Simulation summary

Formula & Space group & Functional & Remark & Result & experiment \\
\hline
ordered Al₀.₅In₀.₅Cu & #10 & SevenNet-l3i5 (machine-learned potential) & doubtful: it relaxed to a cell whose proportions differ from the given one's by over 8% & Hill shear modulus 22.85 GPa; Young's modulus (Voigt–Reuss–Hill average) 63.23 GPa; Poisson's ratio (Voigt–Reuss–Hill average) 0.384; longitudinal acoustic velocity (polycrystalline average) 4.122 km/s; polycrystalline shear wave velocity 1.791 km/s; Debye temperature ΘD from the average sound velocity 240.7 K & - \\
stolzite (WPbO₄) & - & PET-OMAD-S (machine-learned potential) & - & Hill shear modulus 22.92 GPa; Young's modulus (Voigt–Reuss–Hill average) 61.98 GPa; second-order elastic constant C11 106.5 GPa; second-order elastic constant C12 68.52 GPa; second-order elastic constant C13 49.87 GPa; second-order elastic constant C33 88.78 GPa & - \\
wurtzite BP & - & LDA & - & Hill shear modulus 171.9 GPa; Young's modulus (Voigt–Reuss–Hill average) 387.5 GPa; second-order elastic constant C11 428.1 GPa; second-order elastic constant C12 61.39 GPa; second-order elastic constant C13 24.92 GPa & BP (F-43m): shear modulus 136 GPa, Young's modulus 362 GPa (polycrystal, nanoindentation) \\
simple cubic As & - & SevenNet-0 (machine-learned potential) & - & Hill shear modulus 48.09 GPa; Young's modulus (Voigt–Reuss–Hill average) 119.6 GPa; second-order elastic constant C11 243.1 GPa; second-order elastic constant C12 -5.00 GPa; second-order elastic constant C44 22.29 GPa; Poisson's ratio (Voigt–Reuss–Hill average) 0.243 & As (R-3m): Young's modulus 39 GPa \\